DFT results

We ran r2SCAN on BaCaBeSb2 [Cmc21] (+0.8% biaxial strain in the (100) plane) and found that its volume is 30.5 Å³ per atom.
When TaMoPtNi [Pmmm] is calculated with r2SCAN, the density of states within about 0.2 eV of the Fermi level is 0.712 states/eV per atom, the mean Fermi velocity is 3.868 10⁵ m/s, the Drude plasma energy (mean over directions) is 5.288 eV and the resistivity times mean free path, ρλ (mean over directions) is 9.544 10⁻¹⁶ Ω m².
We ran PET-OMAD-S (machine-learned potential) on Ga2Se2Te [I41md] (-3% uniaxial strain along [001]) and found that its volume is 27.6 Å³ per atom. When unstrained Ga2Se2Te (I41md) is measured, the volume is 28.26 Å³/atom (diffraction).
When Rb2NaAgTiSe4 [C222] is calculated with r2SCAN, the longest distance from Se to its first shell of neighbours is 2.833 Å.
We ran r2SCAN on CdMoF6 [R-3] (on the lattice of ZnMoF6) and found that its largest spin moment on one atom is 1.267 μB.
When Cd2Zn2Se3Te [Pm] (+6.75% shear strain between [001] and [010]) is calculated with r2SCAN, the lowest optical phonon at the zone centre (negative if imaginary) is 34.90 cm⁻¹.
When ZrTi2Ga4 [I4/mmm] is calculated with LDA (VWN), the density of states within about 0.2 eV of the Fermi level is 0.721 states/eV per atom.
We ran LDA (VWN) on VRhZn [P4/nmm] (-2% biaxial strain in the (001) plane) (remark: doubtful: the average over energy may be far from the value at the Fermi level itself, and can even change the other way) and found that its density of states within about 0.2 eV of the Fermi level is 0.706 states/eV per atom.
We ran PBEsol on ordered RuAl0.75In2.25 [P1] (-1.2% biaxial strain in the (001) plane) (remark: without LO-TO splitting) and found that its top optical phonon is 372 cm⁻¹.
We ran PET-MAD-S 1.6 (machine-learned potential) on Al5N2As3 [R3m] (on the lattice of Al5N2P3) (remark: without LO-TO splitting) and found that its top optical phonon is 767 cm⁻¹.
We ran r2SCAN on CdHg6S7 [R3m] (remark: without LO-TO splitting) and found that its top optical phonon is 286 cm⁻¹.
We ran r2SCAN on InGa3SbAs3 [Amm2] (at 1 GPa) and found that its calculated smallest direct gap is 0.381 eV.